DFT results

Crystal  Space group  System  Theory  Remark  Highest Γ-point phonon frequency [cm^-1]  expt.
Mn3Co4Ni5  Pmm2, #25  -  PET-OMat-S (machine-learned potential)  without LO-TO splitting  282  -
SnZn2F6  P-62m, #189  -  SevenNet-0 (machine-learned potential)  without LO-TO splitting  417  -
Ti2Ge2Te7  C2/m, #12  -  PET-OMat-S (machine-learned potential)  without LO-TO splitting  237  -
SiO2  Ia-3d, #230  +1.5% biaxial strain in the (111) plane  r2SCAN meta-GGA  without LO-TO splitting  1210  unstrained SiO2 (P42/mnm): highest zone-centre phonon = 966.2 cm⁻¹ (Raman)
L12 YPd3  -  -  r2SCAN meta-GGA  without LO-TO splitting  185  -
Au2CoSn  Fm-3m, #225  -  r2SCAN meta-GGA  not the ground state; doubtful; without LO-TO splitting  122  -
Ca2CuGa3Al4  P-4m2  -  HSE06 hybrid DFT  without LO-TO splitting  341  -
CrSi2  P4/mmm, #123  -  GGA-PBEsol  not the ground state; without LO-TO splitting  461  CrSi2 (P6222): highest zone-centre phonon = 456 cm⁻¹ (the highest Raman-active mode, at 295 K, by Raman spectroscopy, on a single crystal)
C6H28N6S6Si2  P-1, #2  -  r2SCAN meta-GGA  without LO-TO splitting  3420  -
Ir5Ni2Ge4  P3m1  -  MACE-MPA-0 (machine-learned potential)  without LO-TO splitting  250  -
Ti3W3Al2C4  P3m1, #156  -  MACE-MPA-0 (machine-learned potential)  without LO-TO splitting  706  -
BiVF6  Fm-3m, #225  -  PET-OMat-S (machine-learned potential)  without LO-TO splitting  597  -
Mg3STe2  P3m1, #156  -  GGA-PBEsol  without LO-TO splitting  379  -
C11H20N2S3  P1  -  SevenNet-0+D3(BJ) (machine-learned potential)  without LO-TO splitting  3061  -
Ta2Mo8AlNi  P-1, #2  -  GGA-PBEsol  without LO-TO splitting  335  -
LaNi12B6  R-3m, #166  -  GGA-PBEsol  without LO-TO splitting  631  -
CsGeBiCl6  P312, #149  -  GGA-PBEsol  without LO-TO splitting  242  -
Hf2Mn3Fe  R-3m, #166  -  PET-OMat-S (machine-learned potential)  without LO-TO splitting  317  -
Pt2AgIn4  R-3m  -  HSE06 hybrid DFT  without LO-TO splitting  157  -
Ni12InSi3  P4/mmm, #123  -  SevenNet-0 (machine-learned potential)  without LO-TO splitting  287  -
MoRu2Ni  P4/mmm, #123  -  MACE-MPA-0 (machine-learned potential)  without LO-TO splitting  184  -
Sr2TeI2  R-3m, #166  -  rev-vdW-DF2  without LO-TO splitting  151  -
CSe2  P42/mnm, #136  at 2 GPa  r2SCAN+rVV10  without LO-TO splitting  1297  -
AlMo8  I4/mmm, #139  -  PET-OMat-S (machine-learned potential)  without LO-TO splitting  309  -
CoAl2  Fm-3m, #225  -  DFT-LDA  without LO-TO splitting  339  -
ordered Ba1.5Ca0.5Ti2O5  I4/mmm, #139  -  r2SCAN meta-GGA  without LO-TO splitting  671  -
Zr4N2O5  I4cm, #108  +2% biaxial strain in the (110) plane  GGA-PBEsol  without LO-TO splitting  736  -
Mo3Fe  Pm-3n, #223  -  HSE06 hybrid DFT  without LO-TO splitting  273  -
ordered In0.5Al0.5BSb2  I-42m, #121  -  GGA-PBEsol  without LO-TO splitting  506  -
ordered Cd0.2Zn0.8S0.6Se0.4  I-4m2, #119  -  GGA-PBEsol  without LO-TO splitting  315  -
InAl5As3P3  P3m1, #156  -  GGA-PBEsol  without LO-TO splitting  451  -
CaLaAu2Pb2  P-3m1, #164  -  GGA-PBEsol  without LO-TO splitting  190  -